Calculated properties

WC gives K$_{6}$Hg$_{3}$O (C2/m) (at 2 GPa) a density of states within about 0.2 eV of the Fermi level of 0.422 states/eV per atom.
Experimentally, WSSe (P3m1) has an optical gap of 1.89 eV (film, 1 layer, 4 K, reflectance contrast and photoluminescence). GFN1-xTB (tight binding) gives WSSe (P-3m1) (-2.4% biaxial strain in the (0001) plane, other dimensions held) a theoretical band gap of 1.34 eV.
WC+SOC gives LaPt$_{2}$Si (R-3m) a density of states within about 0.2 eV of the Fermi level of 0.466 states/eV per atom and a mean Fermi velocity of 5.571 10⁵ m/s.
DFT-HSE06 gives SrAg$_{2}$Ge$_{2}$ (I4/mmm) (on the lattice of SrNi2Ge2) a theoretical band gap of 0.00 eV.